- indium gallium selenide InGa3Se4 (space group P3m1), +1.5% [11-20] uniaxial strain: PBE+rVV10L computed band gap 0.4 eV
- intermetallic InAlBi2 (space group P3m1): PBE (remark: without LO-TO splitting) highest zone-center phonon frequency 261 cm-1
- intermetallic Al2Mo (space group Fm-3m): PBEsol density of states within about 0.2 eV of the Fermi level 1.144 states/eV per atom, mean Fermi velocity 3.606 10⁵ m/s, spin polarisation near the Fermi level -9.40 %
- sodium silver selenide NaAgSe (space group P4/nmm): PBE+D3(BJ) shear modulus (Hill average) 18.79 GPa, Young's modulus (Hill average) 49.28 GPa, elastic constant C11 74.88 GPa, elastic constant C12 22.20 GPa, elastic constant C13 31.21 GPa, elastic constant C33 73.64 GPa
- SnSiO4 (space group C2): PBE0@PBE computed smallest direct gap 5.441 eV
- Al5PSb4 (space group R3m): SCAN hole mass (harmonic mean over directions) 0.206 m_e
- PdTe2 (space group P-3m1), +2% uniaxial strain along [1-100]: r2SCAN density of states within about 0.2 eV of the Fermi level 0.461 states/eV per atom, energy relative to the unstrained cell 2.374 meV/atom, uniaxial stress, positive in tension 1.375 GPa
- WMo3S6Se2 (space group Pm): vdW-DF-cx (remark: doubtful: it includes the strain energy of another functional's geometry) formation energy -1.0 eV/atom
- simple cubic bismuth: vdW-DF-cx density of states within about 0.2 eV of the Fermi level 0.531 states/eV per atom, mean Fermi velocity 17.33 10⁵ m/s
- Cr3Pt (space group P63/mmc): SevenNet-l3i5 (machine-learned potential) formation energy -0.1 eV/atom
- CsCl-type CsI (space group Pm-3m): PBE Poisson's ratio (Hill average) 0.266, longitudinal speed of sound in a polycrystal 2.013 km/s, transverse speed of sound in a polycrystal 1.136 km/s, elastic Debye temperature 101.5 K; vs lab value: Poisson's ratio = 0.265 (isotropic value compiled from measured elastic data), longitudinal speed of sound = 2.225 km/s (CsCl type, 286 K, Hill average from single-crystal constants, ultrasonic pulse), transverse speed of sound = 1.276 km/s (CsCl type, 286 K, Hill average of single-crystal elastic constants, ultrasonic pulse), Debye temperature = 101 K (CsCl type, 298 K, diffraction, X-ray Debye-Waller factors)
- wurtzite lithium bromide: SevenNet-0+D3(BJ) (machine-learned potential) formation energy -1.7 eV/atom; vs lab value: LiBr (Fm-3m): formation enthalpy = -350.2 kJ/mol (298 K)